TaW(100) slab (C2/m, monoclinic), 16.0 Å film by PW91 -> DOS near EF (about ±0.2 eV) 0.808 states/eV per atom
HfTiC(010) slab (Cmmm, orthorhombic), 3.8 Å film by PBEsol -> DOS near EF (about ±0.2 eV) 1.101 states/eV per atom
VNbO4 (I-4m2, tetragonal) by r2SCAN -> DOS near EF (about ±0.2 eV) 0.246 states/eV per atom, spin polarisation of the electronic states near the Fermi level 82.19 %, maximum local spin moment 1.805 μB
AlIn3Sb2Bi2 (Fmm2, orthorhombic), 2D sheet, 2 layers by PBE+D3(BJ) (remark: doubtful) -> DOS near EF (about ±0.2 eV) 0.169 states/eV per atom
TaWSe4 (C2/m, monoclinic), 2D sheet, 2 layers by PBE+D3(BJ) -> DOS near EF (about ±0.2 eV) 0.550 states/eV per atom
GeSSe (P2/m), sheet, 4 layers by PBE+D3(BJ) -> DOS near EF (about ±0.2 eV) 0.131 states/eV per atom
LiNiSSe (P3m1, trigonal) by PBE -> DOS near EF (about ±0.2 eV) 0.656 states/eV per atom
NiFe (Pmmn, orthorhombic) by r2SCAN -> DOS near EF (about ±0.2 eV) 0.717 states/eV per atom, ⟨vF⟩ 3.461 10⁵ m/s, spin polarisation of the electronic states near the Fermi level -61.92 %, maximum local spin moment 2.819 μB [experiment: NiFe (alloy, Fm-3m): ordered moment 2.6 μB (for Fe, neutron diffuse scattering)]
indium(001) slab (Fm-3m, cubic), 12.0 Å film by PBEsol (remark: doubtful) -> DOS near EF (about ±0.2 eV) 0.481 states/eV per atom
Ni2MnGa(100) slab (I4/mmm, tetragonal), 7.5 Å film by r2SCAN -> DOS near EF (about ±0.2 eV) 0.562 states/eV per atom, spin polarisation of the electronic states near the Fermi level -21.84 %, maximum local spin moment 4.043 μB
HfTiN2 (Pmmn), (001) surface, 10.5 Å film by r2SCAN+D3(BJ)-ATM -> DOS near EF (about ±0.2 eV) 0.395 states/eV per atom
Al2Cu (P2/m, monoclinic) by LDA -> DOS near EF (about ±0.2 eV) 0.288 states/eV per atom